formula, symmetry, system, functional, result, measured
NbTi2Ga3Ba3O14, "P321, trigonal", -, DFT (PBEsol), theoretical density 5.04 g/cm^3; energy above the lowest-energy combination of other phases 31 meV atom⁻¹, -
pyrochlore Gd2Pb2O7, -, (111)-oriented surface, r2SCAN meta-GGA, surface energy 0.97 J/m2, -
TiBa4Te2O12, "R-3m, rhombohedral", -, HSE06 hybrid DFT, calculated Eg 3.53 eV, -
Hf2Pb3O10, "Pca2_1, orthorhombic", (110)-oriented surface, r2SCAN meta-GGA, surface energy 1.26 J/m2, -
rock-salt neptunium mononitride, -, -, r2SCAN meta-GGA, enthalpy of formation -1.55 eV/atom, "formation enthalpy = -305 kJ/mol (298.15 K, assessed value, from vaporisation data near 2000 K, vapour pressure measurements)"
ZnRbP, "P6_3/mmc, hexagonal", -, HSE06 hybrid DFT, calculated Eg^dir 1.42 eV; calculated band gap in the presence of spin-orbit coupling 1.40 eV, -
Co3ScC, "Pm-3m, cubic", -, r2SCAN meta-GGA, enthalpy of formation -0.17 eV/atom, -
Hf2PbO6, "Pbcn, orthorhombic", -, r2SCAN meta-GGA, enthalpy of formation -2.82 eV/atom, -
Cu2Zn2Ge3I12, C2/m, Ga on Ge's site, "derived from HSE06, and from the study of a defect (r2SCAN+rVV10, against HSE06's band edges)", depth of the dopant acceptor level from the nearest band edge 1.07 eV, -
Be4ZnSe5, "I-4, tetragonal", -, r2SCAN+rVV10, bulk modulus K 78 GPa, -
rutile ZnF2, P42/mnm, -, r2SCAN meta-GGA, volume per atom 11.6 Å³ per atom, "volume = 11.56 Å³/atom (293 K, diffraction)"
ReAgTe4, "P2_1/c, monoclinic", (010)-oriented surface, r2SCAN+rVV10, surface energy 0.68 J/m2, -